In the lab, ZrGeO4 (I41/a) shows a volume of 10.41 Å³/atom (diffraction). rigid-ion Morse (force field) predicts that ZrGeO4 (Cmmm) has a volume per atom of 11.1 Å3/atom.
r2SCAN predicts that NbMoN2 (P-6m2) has a volume per atom of 10.4 Å3/atom.